Relaxed structures from a DFT study of interstitial Ru in NbO2 (I41/a)

They can include metastable forms and reference structures, such as a clean host or a free molecule. Learned potentials proposed many of the starting structures, and made any amorphous part.

A periodic cell (Nb32O64Ru, charge +5, net moment 1 μB), relaxed in HSE06 with forces of up to 0.16 eV/Å left:
97
Lattice="-6.8629 -6.8629 -2.9952 -6.8629 6.8629 -2.9952 0 0 -11.981" pbc="T T T"
O -11.966 0.147 -16.43
Nb -12.008 1.691 -15.18
O -6.95 -5.094 -14.968
Nb -8.682 -2.001 -14.995
O -7.028 1.699 -15.029
O -10.605 -1.801 -14.88
O -10.07 1.671 -14.88
Nb -8.493 1.857 -13.688
Nb -8.533 -4.94 -13.638
Nb -5.095 -1.605 -13.615
Nb -5.122 4.988 -13.645
O -8.586 -0.28 -13.516
O -5.125 0.331 -13.465
O -5.113 3.037 -13.461
O -8.51 3.795 -13.459
O -5.083 -3.624 -13.412
Nb -12.022 -1.685 -13.39
O -12.137 0.358 -13.348
O -8.574 -2.991 -13.216
Nb -1.845 -1.686 -12.138
O -10.599 -1.643 -11.964
Nb -8.385 -1.379 -12.01
O -7.178 1.67 -12.039
O -3.23 1.706 -11.967
O -9.997 1.849 -12.023
O -7.168 -5.159 -11.931
O -3.746 -1.666 -11.906
O -6.519 -1.594 -11.946
Nb -5.248 1.701 -11.925
O -6.443 5.106 -11.949
O -5.193 -3.744 -10.656
O -8.6 3.765 -10.72
Nb -8.568 -4.811 -10.624
O -12.198 0.437 -10.613
O -8.628 -2.984 -10.545
O -8.622 -0.26 -10.481
O -1.609 -0.236 -10.497
O -5.094 3.009 -10.488
O -5.135 0.396 -10.448
Nb -5.123 -1.785 -10.26
Nb -8.611 1.849 -10.264
O -7.282 -5.043 -9.066
O -6.742 -1.721 -9.058
Nb -1.589 -1.522 -9.106
O -10.23 1.653 -9.052
Nb -4.943 -4.72 -8.995
O -10.682 -1.642 -9.048
O -7.015 1.745 -9.04
O -3.063 1.676 -8.981
Nb -8.82 4.706 -9.013
O -6.595 4.72 -8.99
Ru -6.794 6.737 -9.009
O -3.514 -1.578 -8.947
Nb -8.714 -1.655 -8.821
Nb -5.104 1.651 -8.817
Nb -5.169 -1.816 -7.721
Nb -8.589 1.865 -7.699
O -8.701 -3.254 -7.552
Nb -5.155 5.154 -7.566
O -8.6 -0.157 -7.517
O -12.06 0.309 -7.462
O -5.129 0.273 -7.516
O -5.057 3.098 -7.52
O -1.428 -0.518 -7.397
O -5.231 -3.78 -7.318
Nb -12.006 -1.707 -7.299
O -8.585 3.807 -7.296
Nb -8.417 -1.694 -6.222
O -3.06 1.629 -6.215
O -9.925 1.711 -6.055
O -7.277 -5.169 -6.047
O -3.781 -1.871 -6.016
O -6.539 -1.753 -5.999
O -10.483 -1.692 -5.958
O -7.132 1.705 -5.962
O -6.496 5.211 -6.023
Nb -5.352 -5.232 -5.853
Nb -11.836 1.691 -5.794
Nb -5.128 1.673 -5.792
Nb -8.446 5.168 -5.742
O -8.596 -3.057 -4.666
O -1.559 -0.353 -4.685
O -5.151 0.087 -4.551
O -5.18 -3.815 -4.531
Nb -2.043 1.634 -4.467
O -5.114 3.261 -4.541
O -8.576 3.639 -4.469
O -8.575 -0.399 -4.431
Nb -8.54 1.524 -4.434
Nb -5.171 -1.811 -4.303
Nb -8.532 -4.986 -4.209
Nb -4.979 1.672 -3.225
O -3.59 -1.656 -3.05
O -6.667 -1.794 -2.911
O -6.642 5.126 -2.924
O -3.034 1.657 -2.803
O -1.651 -0.161 -1.441

A periodic cell (Nb32O64Ru, charge +4), relaxed in HSE06 with forces of up to 0.14 eV/Å left:
97
Lattice="-6.8629 -6.8629 -2.9952 -6.8629 6.8629 -2.9952 0 0 -11.981" pbc="T T T"
O -12.006 0.16 -16.437
O -7.046 1.737 -14.981
O -10.609 -1.727 -14.938
O -10.123 1.69 -14.946
Nb -8.698 -1.688 -14.793
Nb -8.548 -5.148 -13.676
Nb -8.569 1.845 -13.703
Nb -5.11 -1.604 -13.618
Nb -5.127 5.012 -13.633
O -8.539 3.818 -13.46
O -5.161 -3.615 -13.429
O -8.531 -3.204 -13.372
O -8.578 -0.133 -13.417
O -5.139 0.354 -13.447
O -5.102 3.04 -13.443
Nb -11.97 -1.677 -13.308
O -12.121 0.352 -13.335
Nb -5.313 -5.156 -12.177
Nb -1.84 -1.682 -12.168
Nb -8.393 -1.618 -12.095
O -7.163 1.735 -12.038
O -3.188 1.702 -12.017
O -9.97 1.842 -12.023
Nb -8.411 5.251 -12.046
O -7.223 -5.198 -11.928
O -10.475 -1.739 -11.934
O -6.496 -1.656 -11.935
O -3.738 -1.664 -11.941
Nb -5.3 1.729 -11.898
O -6.458 5.103 -11.934
O -5.125 -3.731 -10.67
O -8.581 3.715 -10.735
Nb -11.982 -1.725 -10.632
O -12.168 0.424 -10.604
O -8.621 -3.086 -10.468
O -8.596 -0.266 -10.488
O -1.604 -0.295 -10.506
O -5.118 0.396 -10.47
O -5.069 3.021 -10.48
Nb -8.63 -4.93 -10.379
Nb -5.11 -1.781 -10.261
Nb -8.577 1.725 -10.289
O -10.219 1.618 -9.074
O -7.044 -4.923 -9.019
Nb -4.914 -4.676 -8.984
O -10.664 -1.658 -9.005
O -6.717 -1.705 -9.044
O -3.062 1.642 -9.011
O -7.005 1.723 -9.023
Nb -8.815 4.728 -9.029
O -6.648 4.765 -8.998
Ru -6.799 6.79 -8.991
O -3.506 -1.566 -8.921
Nb -8.705 -1.643 -8.825
Nb -5.016 1.645 -8.817
Nb -5.156 -1.805 -7.717
Nb -8.6 1.842 -7.719
O -8.655 -3.226 -7.522
O -8.627 -0.157 -7.474
O -5.147 0.296 -7.491
O -5.091 3.079 -7.528
O -1.467 -0.466 -7.36
O -12.068 0.299 -7.441
O -5.171 -3.751 -7.282
Nb -11.989 -1.702 -7.301
O -8.619 3.789 -7.324
Nb -8.413 -1.695 -6.174
O -7.225 -5.167 -6.084
O -7.195 1.723 -6.054
O -3.277 1.669 -6.082
O -3.781 -1.832 -5.997
O -6.527 -1.723 -5.98
O -9.986 1.734 -6.03
O -6.478 5.189 -6.014
Nb -5.296 -5.248 -5.862
O -10.484 -1.709 -5.946
Nb -11.869 1.701 -5.788
Nb -5.314 1.68 -5.801
Nb -8.396 5.163 -5.785
O -1.55 -0.405 -4.682
Nb -1.761 1.655 -4.671
O -5.175 -3.807 -4.521
O -8.579 -3.058 -4.502
O -8.563 -0.321 -4.485
O -5.146 0.158 -4.523
O -5.137 3.208 -4.52
O -8.553 3.642 -4.524
Nb -8.6 1.575 -4.378
Nb -8.563 -4.962 -4.349
Nb -5.157 -1.82 -4.298
O -7.028 -5.113 -3.079
Nb -5.009 1.678 -3.143
O -6.657 -1.708 -2.987
O -3.604 -1.654 -3.036
O -3.093 1.685 -3.029
O -6.645 5.113 -2.941
O -1.683 -0.161 -1.525

A periodic cell (Nb32O64Ru, charge +2), relaxed in HSE06:
97
Lattice="-6.8629 -6.8629 -2.9952 -6.8629 6.8629 -2.9952 0 0 -11.981" pbc="T T T"
Nb -11.86 -1.338 -16.627
O -12.04 0.499 -16.493
O -7.014 -5.028 -14.956
O -10.577 -1.61 -14.965
Nb -8.655 -1.371 -15.009
O -10.222 1.638 -15.031
O -7.023 1.858 -14.82
O -6.59 4.996 -14.804
Nb -5.149 -1.829 -13.693
Nb -8.695 1.427 -13.699
Nb -8.548 -4.972 -13.623
O -8.815 3.612 -13.566
O -12.065 0.174 -13.513
O -5.137 0.281 -13.493
O -4.81 3.279 -13.509
O -8.596 -3.078 -13.432
Ru -6.813 3.415 -13.434
O -5.15 -3.766 -13.26
O -8.629 -0.472 -13.262
Nb -5.17 1.756 -12.221
Nb -8.532 5.093 -12.201
Nb -1.946 -1.684 -12.069
O -7.203 1.863 -12.114
O -6.464 4.97 -12.094
O -7.201 -5.131 -11.996
O -10.509 -1.825 -11.968
O -6.567 -1.756 -11.998
O -3.797 -1.665 -11.959
O -9.969 1.643 -11.998
O -3.161 1.697 -11.988
Nb -11.884 1.657 -11.871
Nb -5.312 -5.141 -11.684
Nb -8.429 -1.799 -11.712
O -5.214 0.379 -10.707
O -8.564 -0.276 -10.526
O -1.637 -0.288 -10.475
O -12.02 0.145 -10.468
O -5.126 3.006 -10.541
O -8.567 3.789 -10.533
O -5.168 -3.7 -10.421
O -8.611 -3.223 -10.429
Nb -5.19 -1.583 -10.271
Nb -8.605 1.868 -10.325
Nb -5.112 4.941 -10.307
O -7.016 -5.222 -9.059
O -10.692 -1.711 -8.979
O -6.76 -1.697 -9.032
O -3.578 -1.706 -8.988
Nb -5.036 1.342 -8.983
O -3.159 1.604 -9.012
O -10.075 1.725 -8.961
O -7.078 1.685 -9.019
O -6.649 5.121 -9.021
Nb -8.75 -1.715 -8.866
Nb -5.17 -1.583 -7.713
O -1.636 -0.414 -7.711
Nb -8.563 1.929 -7.633
Nb -5.173 4.895 -7.636
O -5.141 -3.669 -7.527
O -8.61 -3.257 -7.532
O -8.577 -0.194 -7.494
O -12.041 0.422 -7.474
O -5.19 2.984 -7.512
O -8.559 3.838 -7.513
Nb -12.01 -1.483 -7.345
O -5.222 0.363 -7.299
Nb -1.753 1.543 -7.278
Nb -8.387 -1.73 -6.257
Nb -5.283 -5.182 -6.238
O -7.165 -5.115 -6.001
O -6.52 -1.732 -5.986
O -10.471 -1.637 -6.027
O -3.704 -1.613 -6.018
Nb -1.84 -1.392 -5.986
O -3.342 1.698 -6.013
O -9.989 1.825 -5.966
O -7.22 1.764 -5.975
O -6.512 5.105 -5.973
Nb -5.291 1.761 -5.731
Nb -8.446 5.144 -5.725
O -5.099 -3.767 -4.71
O -8.604 -0.358 -4.719
Nb -1.707 1.551 -4.742
O -8.578 -3.025 -4.506
Nb -8.511 -4.924 -4.351
O -5.23 0.256 -4.435
O -5.16 3.246 -4.444
O -8.546 3.647 -4.413
Nb -5.124 -1.824 -4.282
O -1.633 -0.386 -4.312
Nb -8.606 1.579 -4.271
Nb -5.002 -4.712 -2.998
O -6.727 -1.658 -2.984
O -3.539 -1.69 -3.017
Nb -4.892 1.743 -3.05
O -3.016 1.67 -2.983
O -1.579 -0.196 -1.456

A periodic cell (Nb32O64Ru), relaxed in HSE06 with forces of up to 0.11 eV/Å left:
97
Lattice="-6.8629 -6.8629 -2.9952 -6.8629 6.8629 -2.9952 0 0 -11.981" pbc="T T T"
Nb -11.886 -1.37 -16.584
O -12.026 0.49 -16.469
O -10.164 1.686 -15.082
O -7.026 -5.098 -14.995
O -10.611 -1.614 -14.93
Nb -8.686 -1.743 -14.808
O -6.601 4.97 -14.771
Nb -8.59 1.68 -13.801
Nb -5.144 -1.855 -13.699
O -5.171 0.193 -13.504
O -4.753 3.249 -13.465
O -8.582 -3.279 -13.438
O -8.556 -0.231 -13.396
O -12.033 0.255 -13.422
O -8.713 3.719 -13.41
O -5.173 -3.788 -13.259
Ru -6.726 3.393 -13.286
Nb -5.199 1.696 -12.239
Nb -8.437 -1.758 -12.128
Nb -1.889 -1.741 -12.138
O -7.186 -5.162 -11.979
O -3.759 -1.711 -11.971
O -3.194 1.635 -11.976
O -9.949 1.674 -12.023
O -7.205 1.841 -12.011
O -10.402 -1.716 -11.895
O -6.51 -1.721 -11.946
Nb -11.84 1.716 -11.866
O -6.507 5.241 -11.948
Nb -8.484 5.145 -11.79
Nb -5.308 -5.136 -11.679
Nb -1.688 1.559 -10.66
O -5.111 3.073 -10.672
O -5.164 -3.69 -10.452
O -8.575 -3.119 -10.462
O -1.688 -0.356 -10.478
O -8.526 -0.332 -10.472
O -12.04 0.181 -10.523
O -5.165 0.404 -10.501
O -8.62 3.628 -10.497
Nb -8.582 1.566 -10.362
Nb -8.615 -5.033 -10.262
Nb -5.172 -1.481 -10.326
Nb -5.122 5.007 -10.221
O -7.077 -5.156 -8.985
O -6.663 -1.693 -9.008
O -3.66 -1.644 -9.003
O -10.118 1.68 -9.005
O -7.041 1.768 -9.033
O -3.15 1.762 -9.006
Nb -5.016 2.082 -8.964
O -6.729 5.089 -8.96
O -10.637 -1.704 -8.94
Nb -8.723 -1.73 -8.805
Nb -8.591 1.847 -7.714
Nb -5.148 4.972 -7.68
Nb -5.152 -1.486 -7.63
O -5.179 -3.639 -7.487
O -8.58 -3.261 -7.463
O -8.571 -0.189 -7.455
O -1.756 -0.169 -7.531
O -12.067 0.374 -7.498
O -5.175 0.406 -7.46
O -8.584 3.742 -7.48
Nb -12.029 -1.508 -7.325
O -5.149 3.025 -7.249
Nb -5.303 -5.171 -6.249
Nb -8.413 -1.733 -6.167
Nb -1.856 -1.706 -6.14
O -10.04 1.767 -6.081
O -7.21 -5.164 -5.99
O -10.506 -1.671 -6.014
O -6.519 -1.687 -5.97
O -3.777 -1.706 -5.993
O -7.216 1.682 -6.038
O -3.287 1.701 -5.968
O -6.508 5.13 -5.988
Nb -8.434 5.115 -5.783
Nb -5.326 1.679 -5.676
O -5.16 -3.796 -4.712
O -8.71 -0.424 -4.553
Nb -1.755 1.538 -4.624
O -8.596 -3.108 -4.5
O -1.691 -0.362 -4.467
O -5.092 0.202 -4.45
Nb -8.655 1.498 -4.451
O -5.214 3.186 -4.452
Nb -8.583 -5.02 -4.365
O -8.523 3.571 -4.45
Nb -5.126 -1.856 -4.27
O -7.145 1.295 -3.201
Nb -5.051 -4.737 -2.994
O -6.728 -1.737 -3.045
O -3.534 -1.739 -3.012
O -3.085 1.659 -2.978
Nb -5.121 1.734 -2.928
O -1.605 -0.221 -1.458

A periodic cell (Nb32O64Ru, charge +1, net moment 1 μB), relaxed in HSE06 with forces of up to 0.16 eV/Å left:
97
Lattice="-6.8629 -6.8629 -2.9952 -6.8629 6.8629 -2.9952 0 0 -11.981" pbc="T T T"
Nb -11.857 -1.354 -16.631
O -12.036 0.492 -16.493
O -7.006 -5.039 -14.963
O -10.573 -1.604 -14.959
Nb -8.65 -1.37 -15.009
O -10.226 1.634 -15.035
O -7.037 1.885 -14.818
O -6.592 5.027 -14.819
Nb -5.15 -1.797 -13.693
Nb -8.696 1.427 -13.692
Nb -8.545 -4.975 -13.636
O -8.856 3.592 -13.57
O -12.072 0.194 -13.513
O -5.145 0.224 -13.532
O -4.834 3.293 -13.499
O -8.597 -3.076 -13.431
Ru -6.848 3.455 -13.436
O -5.15 -3.765 -13.263
O -8.624 -0.474 -13.26
Nb -5.152 1.754 -12.21
Nb -8.522 5.089 -12.223
O -7.244 1.869 -12.141
O -6.463 4.989 -12.087
O -7.209 -5.128 -11.995
O -10.508 -1.817 -11.961
O -6.57 -1.763 -11.994
Nb -1.944 -1.692 -12.039
O -9.973 1.635 -11.988
O -3.131 1.675 -12.021
O -3.796 -1.664 -11.947
Nb -11.89 1.66 -11.872
Nb -5.315 -5.137 -11.694
Nb -8.43 -1.803 -11.712
O -5.232 0.369 -10.694
O -8.56 -0.282 -10.524
O -1.639 -0.272 -10.481
O -12.02 0.145 -10.474
O -5.144 3.034 -10.508
O -8.567 3.792 -10.533
O -5.175 -3.705 -10.423
O -8.613 -3.223 -10.427
Nb -5.19 -1.579 -10.265
Nb -8.595 1.88 -10.338
Nb -5.113 4.927 -10.306
O -7.025 -5.217 -9.052
O -10.686 -1.71 -8.987
O -6.761 -1.704 -9.025
O -3.581 -1.707 -8.995
Nb -5.04 1.337 -8.973
O -3.166 1.609 -9.018
O -10.067 1.722 -8.974
O -7.076 1.682 -9.025
O -6.652 5.131 -9.015
Nb -8.746 -1.715 -8.863
Nb -5.164 -1.578 -7.711
O -1.639 -0.413 -7.71
Nb -8.562 1.933 -7.64
Nb -5.175 4.887 -7.635
O -5.141 -3.668 -7.527
O -8.605 -3.256 -7.534
O -8.571 -0.189 -7.498
O -12.031 0.418 -7.479
O -5.195 2.987 -7.502
O -8.55 3.837 -7.51
Nb -12 -1.49 -7.345
O -5.22 0.364 -7.287
Nb -1.761 1.539 -7.277
Nb -8.383 -1.727 -6.259
Nb -5.28 -5.186 -6.242
O -7.164 -5.12 -6.013
O -6.515 -1.734 -5.984
O -10.456 -1.63 -6.024
O -3.696 -1.623 -6.022
Nb -1.833 -1.382 -5.989
O -3.349 1.707 -6.011
O -9.982 1.822 -5.969
O -7.215 1.763 -5.969
O -6.515 5.105 -5.972
Nb -5.297 1.757 -5.693
Nb -8.45 5.144 -5.719
O -5.093 -3.781 -4.713
O -8.596 -0.353 -4.719
Nb -1.718 1.55 -4.74
O -8.576 -3.018 -4.512
Nb -8.501 -4.917 -4.362
O -5.193 0.226 -4.423
O -5.142 3.266 -4.417
O -8.541 3.651 -4.415
Nb -5.119 -1.837 -4.285
O -1.636 -0.386 -4.307
Nb -8.607 1.58 -4.266
Nb -4.999 -4.714 -2.995
O -6.729 -1.673 -3.001
O -3.53 -1.712 -3.024
Nb -4.905 1.723 -3.042
O -3.011 1.685 -2.985
O -1.578 -0.211 -1.456

A periodic cell (Nb32O64Ru, charge +3, net moment 1 μB), relaxed in HSE06 with forces of up to 0.11 eV/Å left:
97
Lattice="-6.8629 -6.8629 -2.9952 -6.8629 6.8629 -2.9952 0 0 -11.981" pbc="T T T"
Nb -11.861 -1.34 -16.629
O -12.067 0.504 -16.502
O -7.12 -5.012 -14.967
O -10.573 -1.6 -14.964
Nb -8.657 -1.355 -15.017
O -10.23 1.645 -15.03
O -7.019 1.831 -14.834
O -6.584 4.978 -14.802
Nb -5.153 -1.834 -13.691
Nb -8.692 1.43 -13.697
O -8.785 3.604 -13.557
Nb -8.563 -4.952 -13.528
O -12.074 0.177 -13.521
O -5.104 0.276 -13.482
O -4.771 3.287 -13.497
O -8.603 -3.081 -13.426
Ru -6.782 3.39 -13.44
O -5.186 -3.779 -13.268
O -8.624 -0.469 -13.267
Nb -5.146 1.761 -12.212
Nb -8.536 5.106 -12.21
Nb -1.949 -1.692 -12.064
O -7.175 1.846 -12.118
O -6.467 4.953 -12.1
O -7.232 -5.133 -11.997
O -10.509 -1.815 -11.969
O -6.571 -1.749 -11.993
O -3.799 -1.687 -11.955
O -9.967 1.646 -12.002
O -3.059 1.7 -12.017
Nb -11.885 1.654 -11.872
Nb -5.299 -5.14 -11.688
Nb -8.432 -1.775 -11.695
O -5.18 0.381 -10.699
O -8.566 -0.26 -10.519
O -1.636 -0.288 -10.479
O -12.026 0.147 -10.466
O -5.097 3.003 -10.544
O -8.563 3.784 -10.531
O -5.176 -3.707 -10.427
O -8.614 -3.22 -10.43
Nb -5.19 -1.581 -10.27
Nb -8.599 1.881 -10.335
Nb -5.112 4.941 -10.307
O -7.022 -5.223 -9.053
O -10.699 -1.706 -8.975
O -6.764 -1.693 -9.031
O -3.578 -1.711 -8.983
Nb -5.057 1.341 -8.971
O -3.14 1.61 -9.032
O -10.079 1.737 -8.961
O -7.064 1.689 -9.028
O -6.646 5.117 -9.021
Nb -8.753 -1.715 -8.875
Nb -5.173 -1.586 -7.71
O -1.639 -0.416 -7.707
Nb -8.555 1.93 -7.634
Nb -5.174 4.889 -7.635
O -5.152 -3.675 -7.524
O -8.612 -3.251 -7.533
O -8.584 -0.187 -7.5
O -12.061 0.43 -7.464
O -5.184 2.975 -7.509
O -8.555 3.831 -7.519
Nb -12.016 -1.489 -7.346
O -5.216 0.362 -7.291
Nb -1.758 1.544 -7.274
Nb -8.39 -1.718 -6.269
Nb -5.245 -5.184 -6.239
O -7.184 -5.117 -6.004
O -6.526 -1.726 -5.984
O -10.473 -1.633 -6.03
O -3.706 -1.622 -6.014
Nb -1.843 -1.392 -5.984
O -3.344 1.701 -6.009
O -10.012 1.849 -5.973
O -7.219 1.761 -5.98
O -6.511 5.101 -5.974
Nb -5.29 1.759 -5.722
Nb -8.45 5.141 -5.726
O -5.137 -3.775 -4.704
O -8.611 -0.348 -4.725
Nb -1.712 1.548 -4.748
Nb -8.491 -4.916 -4.461
O -8.575 -3.029 -4.51
O -5.218 0.265 -4.425
O -5.16 3.237 -4.437
O -8.54 3.643 -4.418
Nb -5.127 -1.826 -4.278
O -1.636 -0.388 -4.312
Nb -8.612 1.587 -4.272
Nb -5.013 -4.736 -2.999
O -6.73 -1.658 -2.981
O -3.539 -1.701 -3.016
Nb -4.921 1.749 -3.009
O -3.001 1.674 -2.974
O -1.575 -0.208 -1.45

A periodic cell (Nb32O64Ru, charge +6), relaxed in DD-RSH-CAM with forces of up to 0.15 eV/Å left:
97
Lattice="-6.8629 -6.8629 -2.9952 -6.8629 6.8629 -2.9952 0 0 -11.981" pbc="T T T"
O -12.048 0.158 -16.46
O -10.669 -1.694 -15.149
O -10.115 1.762 -14.932
O -7.077 1.783 -14.931
Nb -8.719 -1.662 -14.752
Nb -5.19 5.037 -13.712
Nb -8.538 -5.149 -13.611
Nb -5.163 -1.609 -13.567
Nb -8.596 1.832 -13.65
O -5.148 -3.627 -13.493
Nb -11.549 -1.382 -13.453
O -5.17 0.351 -13.468
O -5.119 3.051 -13.454
O -8.551 -3.258 -13.448
O -8.548 -0.054 -13.353
O -11.851 0.433 -13.441
O -8.578 3.826 -13.382
Nb -5.293 -5.143 -12.207
Nb -8.534 -1.679 -12.167
Nb -1.899 -1.738 -12.187
Nb -8.439 5.283 -12.084
O -6.549 -1.694 -12.001
O -3.153 1.561 -11.995
Nb -5.158 1.738 -11.974
O -7.213 -5.235 -11.92
O -3.789 -1.69 -11.907
O -7.225 1.876 -11.921
O -6.471 5.177 -11.934
O -10.553 -1.552 -11.752
O -9.966 1.817 -11.83
O -5.16 -3.773 -10.616
Ru -6.56 3.297 -10.593
O -8.622 -3.124 -10.511
O -1.644 -0.347 -10.51
O -12.041 0.351 -10.486
O -5.205 0.375 -10.476
O -4.629 3.017 -10.503
Nb -8.597 -4.962 -10.396
O -8.555 -0.317 -10.442
Nb -8.593 1.518 -10.376
O -8.527 3.82 -10.42
Nb -5.178 -1.839 -10.309
O -6.168 4.827 -9.178
O -10.679 -1.813 -9.064
O -7.053 -5.127 -9
O -6.764 -1.759 -9.05
O -3.608 -1.661 -8.966
O -3.055 1.602 -8.976
O -9.897 1.74 -8.962
Nb -5.1 1.676 -8.976
Nb -5.062 -4.872 -8.935
Nb -8.674 -1.757 -8.772
O -7.347 1.459 -8.729
Nb -5.203 -1.741 -7.711
O -11.987 0.298 -7.56
O -8.577 3.786 -7.565
O -5.214 0.273 -7.52
O -5.165 3.042 -7.534
Nb -5.184 5.039 -7.464
O -8.647 -3.28 -7.376
O -1.664 -0.481 -7.425
O -8.76 -0.27 -7.445
Nb -8.613 1.778 -7.365
O -5.15 -3.702 -7.25
Nb -8.463 -1.731 -6.085
O -3.256 1.621 -6.103
O -6.558 5.173 -6.107
O -7.218 -5.186 -6.023
Nb -5.356 -5.238 -6.043
O -10.568 -1.773 -5.991
O -6.585 -1.732 -5.971
O -3.852 -1.717 -5.994
Nb -2.053 -1.71 -5.97
O -10.015 1.679 -5.978
O -7.229 1.711 -5.998
Nb -5.224 1.628 -5.838
Nb -11.997 1.687 -5.827
Nb -1.751 1.662 -4.708
O -1.693 -0.375 -4.603
O -5.185 3.188 -4.592
O -8.602 3.613 -4.574
O -5.162 -3.811 -4.51
O -8.62 -3.106 -4.459
O -8.602 -0.319 -4.486
O -5.203 0.151 -4.525
Nb -8.603 -4.995 -4.37
Nb -5.191 5.191 -4.366
Nb -5.25 -1.888 -4.293
Nb -8.604 1.568 -4.29
Nb -5.025 1.686 -3.184
O -7.068 -5.208 -3.149
O -3.663 -1.712 -3.107
O -3.129 1.672 -3.001
O -6.711 5.083 -3.002
O -6.685 -1.695 -2.935
Nb -1.728 -1.726 -2.827
O -1.71 -0.238 -1.543

A periodic cell (Nb32O64Ru, charge +5, net moment 1 μB), relaxed in DD-RSH-CAM with forces of up to 0.12 eV/Å left:
97
Lattice="-6.8629 -6.8629 -2.9952 -6.8629 6.8629 -2.9952 0 0 -11.981" pbc="T T T"
O -11.967 0.155 -16.426
Nb -12.004 1.695 -15.179
O -6.957 -5.099 -14.976
Nb -8.678 -1.986 -14.993
O -7.037 1.695 -15.027
O -10.604 -1.803 -14.874
O -10.067 1.675 -14.874
Nb -8.492 1.857 -13.682
Nb -8.532 -4.948 -13.632
Nb -5.092 -1.608 -13.619
Nb -5.123 4.998 -13.646
O -8.584 -0.281 -13.507
O -5.119 0.325 -13.461
O -5.113 3.045 -13.459
O -8.507 3.788 -13.459
O -5.089 -3.626 -13.41
Nb -12.019 -1.678 -13.397
O -12.141 0.351 -13.348
O -8.567 -2.993 -13.225
Nb -1.843 -1.688 -12.135
O -10.612 -1.651 -11.969
Nb -8.379 -1.389 -12.012
O -7.169 1.673 -12.047
O -3.223 1.715 -11.967
O -9.998 1.846 -12.017
O -6.439 5.107 -11.951
O -7.169 -5.148 -11.924
O -3.741 -1.673 -11.908
O -6.519 -1.594 -11.948
Nb -5.246 1.707 -11.934
O -8.601 3.756 -10.704
Nb -8.569 -4.792 -10.624
O -5.186 -3.753 -10.642
O -12.205 0.436 -10.612
O -8.625 -2.971 -10.55
O -8.617 -0.267 -10.488
O -1.613 -0.246 -10.481
O -5.102 3.001 -10.493
O -5.132 0.407 -10.449
Nb -5.122 -1.789 -10.265
Nb -8.611 1.838 -10.257
O -7.301 -5.04 -9.072
O -10.677 -1.652 -9.051
O -6.736 -1.722 -9.059
Nb -1.592 -1.533 -9.095
O -10.225 1.657 -9.051
Nb -4.938 -4.741 -8.992
O -3.519 -1.596 -8.954
O -7.021 1.743 -9.03
O -3.062 1.689 -8.971
Nb -8.818 4.71 -9.012
O -6.576 4.735 -8.993
Ru -6.807 6.746 -9.011
Nb -8.704 -1.655 -8.82
Nb -5.107 1.649 -8.83
Nb -5.167 -1.812 -7.721
Nb -8.594 1.857 -7.692
Nb -5.149 5.142 -7.557
O -8.697 -3.243 -7.548
O -8.605 -0.165 -7.513
O -12.06 0.308 -7.475
O -5.123 0.282 -7.524
O -5.064 3.095 -7.525
O -1.431 -0.545 -7.4
O -5.225 -3.785 -7.331
Nb -12.007 -1.709 -7.306
O -8.578 3.806 -7.303
Nb -8.42 -1.695 -6.211
O -3.05 1.648 -6.204
O -9.934 1.712 -6.053
O -7.276 -5.165 -6.043
O -3.774 -1.876 -6.019
O -10.493 -1.692 -5.958
O -6.544 -1.75 -6.004
O -7.135 1.701 -5.952
O -6.5 5.21 -6.025
Nb -5.348 -5.225 -5.853
Nb -11.846 1.693 -5.798
Nb -5.133 1.676 -5.791
Nb -8.449 5.166 -5.745
O -8.598 -3.054 -4.652
O -1.569 -0.346 -4.684
O -5.143 0.091 -4.557
O -5.186 -3.811 -4.538
Nb -2.031 1.638 -4.469
O -5.117 3.258 -4.541
O -8.574 3.644 -4.471
O -8.579 -0.391 -4.426
Nb -8.543 1.529 -4.438
Nb -5.169 -1.802 -4.308
Nb -8.535 -4.994 -4.213
Nb -4.987 1.673 -3.222
O -3.594 -1.666 -3.053
O -6.662 -1.79 -2.916
O -6.637 5.13 -2.922
O -3.033 1.667 -2.815
O -1.66 -0.167 -1.441
